| Compound | Symmetry | Method | Result | expt. |
|---|---|---|---|---|
| Na3Cu3As2S6 | I-43m | HSE | computed lowest direct bandgap 2.04 eV; density 2.48 g/cm³; formation energy with respect to competing phases 90 meV atom⁻¹ | - |
| SrZnF4 | I41/a | HSE | computed lowest direct bandgap 7.61 eV | - |
| Si | P-3m1 | HSE | computed lowest direct bandgap 0.92 eV | Si (Fd-3m): smallest direct gap 3.4 eV (300 K) |
| KLaHf2Te2O12 | P-3 | HSE | computed lowest direct bandgap 5.06 eV | - |
| Li3CuS2 | P4_2/mcm | HSE | computed lowest direct bandgap 3.49 eV; density 2.54 g/cm³; formation energy with respect to competing phases 8 meV atom⁻¹ | - |
| Tl4TiO4 | P4_2/n | r2SCAN+rVV10 | computed lowest direct bandgap 2.10 eV | - |
| Li2CuF4 | Fd-3m | HSE | computed lowest direct bandgap 3.99 eV | - |
| SrZn2N2 | P6_3/mmc | HSE | computed lowest direct bandgap 1.43 eV; computed band gap including spin-orbit coupling 1.43 eV; density 6.10 g/cm³; formation energy with respect to competing phases 32 meV atom⁻¹ | SrZn2N2 (P-3m1): band gap 1.6 eV (powder) |